{"formula": "MgBeZn2Te4 (magnesium beryllium zinc telluride)", "sg": "P3m1", "xc": "GGA-PBEsol", "remark": "without LO-TO splitting", "maximum zone-center phonon frequency (no LO-TO splitting) [cm⁻¹]": 458}
{"formula": "WMo3C4 (tungsten molybdenum carbide)", "sg": "P-6m2", "xc": "GGA-PBEsol", "remark": "without LO-TO splitting", "maximum zone-center phonon frequency (no LO-TO splitting) [cm⁻¹]": 695}
{"formula": "Ga1 P1 Se4", "sg": "P-42c", "case": "at p = 1 GPa", "xc": "rVV10", "remark": "without LO-TO splitting", "maximum zone-center phonon frequency (no LO-TO splitting) [cm⁻¹]": 410}
{"formula": "Cs2ZnPbCl6 (cesium zinc lead chloride)", "sg": "Fm-3m", "xc": "GGA-PBEsol", "remark": "without LO-TO splitting", "maximum zone-center phonon frequency (no LO-TO splitting) [cm⁻¹]": 281}
{"formula": "Sn2Te3 (tin telluride)", "sg": "P-3m1", "xc": "rVV10", "remark": "without LO-TO splitting", "maximum zone-center phonon frequency (no LO-TO splitting) [cm⁻¹]": 149}
{"formula": "intermetallic NbW2Mo3", "sg": "Amm2", "xc": "PET-OMAD-S (machine-learned potential)", "remark": "without LO-TO splitting", "maximum zone-center phonon frequency (no LO-TO splitting) [cm⁻¹]": 250}
{"formula": "O6 Ra2 Sb1 Y1", "sg": "Fm-3m", "xc": "PET-MAD-S 1.6 (machine-learned potential)", "remark": "without LO-TO splitting", "maximum zone-center phonon frequency (no LO-TO splitting) [cm⁻¹]": 657}
{"formula": "B2 Ir2 La1 N1", "sg": "I4/mmm", "case": "+1.6% uniaxial strain parallel to [001]", "xc": "HSE", "remark": "without LO-TO splitting", "maximum zone-center phonon frequency (no LO-TO splitting) [cm⁻¹]": 1042}
{"formula": "Ca4PCl5", "sg": "C2/m", "case": "+1% uniaxial strain along [100]", "xc": "r²SCAN", "remark": "without LO-TO splitting", "maximum zone-center phonon frequency (no LO-TO splitting) [cm⁻¹]": 297}
{"formula": "As3 Ga4 In1 P2", "sg": "R3m", "xc": "GFN1-xTB (tight binding)", "remark": "without LO-TO splitting", "maximum zone-center phonon frequency (no LO-TO splitting) [cm⁻¹]": 358}
{"formula": "BaSrCuAs2 (barium strontium copper arsenide)", "sg": "Cmc2_1", "case": "shear strain of +1.5% between the [001] and [010] directions", "xc": "r²SCAN", "remark": "doubtful: it relaxed to a cell whose proportions differ from the given one's by over 8%; without LO-TO splitting", "maximum zone-center phonon frequency (no LO-TO splitting) [cm⁻¹]": 221}
{"formula": "CrNi4", "sg": "I4/m", "xc": "PET-OMat-S (machine-learned potential)", "remark": "without LO-TO splitting", "maximum zone-center phonon frequency (no LO-TO splitting) [cm⁻¹]": 283}
{"formula": "Ga2TaNbO8 (gallium tantalum niobium oxide)", "sg": "P2", "xc": "r²SCAN", "remark": "without LO-TO splitting", "maximum zone-center phonon frequency (no LO-TO splitting) [cm⁻¹]": 835}
{"formula": "Al3 As1 Bi3 In1", "sg": "Amm2", "xc": "MACE-MPA-0 (machine-learned potential)", "remark": "without LO-TO splitting", "maximum zone-center phonon frequency (no LO-TO splitting) [cm⁻¹]": 284}
{"formula": "VWS4", "sg": "Amm2", "xc": "HSE06+D3(BJ)", "remark": "doubtful; without LO-TO splitting", "maximum zone-center phonon frequency (no LO-TO splitting) [cm⁻¹]": 489}
{"formula": "NaAg3ZrSe4 (sodium silver zirconium selenide)", "sg": "P-43m", "case": "biaxially strained by +2% in the (111) plane", "xc": "r²SCAN", "remark": "without LO-TO splitting", "maximum zone-center phonon frequency (no LO-TO splitting) [cm⁻¹]": 267}
{"formula": "gamma′-tetranickel nitride", "case": "biaxially strained by -2.4% in the (001) plane", "xc": "r²SCAN", "remark": "doubtful; without LO-TO splitting", "maximum zone-center phonon frequency (no LO-TO splitting) [cm⁻¹]": 693}
{"formula": "NaLuO2 (sodium lutetium oxide)", "sg": "P6_3/mmc", "xc": "N12", "remark": "without LO-TO splitting", "maximum zone-center phonon frequency (no LO-TO splitting) [cm⁻¹]": 513}
{"formula": "Sc2AlN3", "sg": "C2/m", "case": "+2.25% shear strain between [010] and [100]", "xc": "HSE", "remark": "without LO-TO splitting", "maximum zone-center phonon frequency (no LO-TO splitting) [cm⁻¹]": 779}
{"formula": "Ni6Ga4MgAl", "sg": "I4/mmm", "xc": "GGA-PBEsol", "remark": "without LO-TO splitting", "maximum zone-center phonon frequency (no LO-TO splitting) [cm⁻¹]": 343}
{"formula": "intermetallic Be4IrTl", "sg": "F-43m", "xc": "GGA-PBEsol", "remark": "without LO-TO splitting", "maximum zone-center phonon frequency (no LO-TO splitting) [cm⁻¹]": 626}
{"formula": "Cd1 Hg1 S1 Te1", "sg": "R3m", "case": "biaxially strained by -3.6% in the (10-10) plane", "xc": "GGA-PBEsol", "remark": "without LO-TO splitting", "maximum zone-center phonon frequency (no LO-TO splitting) [cm⁻¹]": 290}
{"formula": "Sr6AsN", "sg": "C2/m", "xc": "r²SCAN", "remark": "without LO-TO splitting", "maximum zone-center phonon frequency (no LO-TO splitting) [cm⁻¹]": 268}
{"formula": "Ti2Se3 (titanium selenide)", "sg": "R-3c", "xc": "LDA", "remark": "without LO-TO splitting", "maximum zone-center phonon frequency (no LO-TO splitting) [cm⁻¹]": 316}
{"formula": "Al1 As3 Ga4 Sb2", "sg": "R3m", "case": "biaxially strained by -2.4% in the (10-10) plane", "xc": "GGA-PBEsol", "remark": "without LO-TO splitting", "maximum zone-center phonon frequency (no LO-TO splitting) [cm⁻¹]": 370}
{"formula": "SO2 (sulphur dioxide)", "sg": "P2_12_12_1", "case": "at p = 2 GPa", "measured": "SO2 (Aea2) at ambient pressure: highest zone-centre phonon = 1322 cm⁻¹ (infrared absorption)", "xc": "PET-OMat-S+D3(BJ) (machine-learned potential)", "remark": "without LO-TO splitting", "maximum zone-center phonon frequency (no LO-TO splitting) [cm⁻¹]": 1247}
{"formula": "stannite Ag2CdSnSe4", "xc": "PET-OMat-S (machine-learned potential)", "remark": "without LO-TO splitting", "maximum zone-center phonon frequency (no LO-TO splitting) [cm⁻¹]": 210}
{"formula": "intermetallic CoNiAgIr", "sg": "Pmm2", "xc": "HSE", "remark": "without LO-TO splitting", "maximum zone-center phonon frequency (no LO-TO splitting) [cm⁻¹]": 223}
{"formula": "intermetallic KBaBi", "sg": "F-43m", "xc": "GGA-PBEsol", "remark": "without LO-TO splitting", "maximum zone-center phonon frequency (no LO-TO splitting) [cm⁻¹]": 110}
{"formula": "Pb3SnO (lead tin oxide)", "sg": "Pm-3m", "xc": "HSE", "remark": "without LO-TO splitting", "maximum zone-center phonon frequency (no LO-TO splitting) [cm⁻¹]": 73}
{"formula": "C4 Si2 Ti1 V1", "sg": "P3m1", "case": "lattice fixed to that of WTiSi2C4", "xc": "r²SCAN", "remark": "without LO-TO splitting", "maximum zone-center phonon frequency (no LO-TO splitting) [cm⁻¹]": 803}
{"formula": "ScPdAg", "sg": "Cmcm", "case": "+3% shear strain between [010] and [100]", "xc": "r²SCAN", "remark": "without LO-TO splitting", "maximum zone-center phonon frequency (no LO-TO splitting) [cm⁻¹]": 241}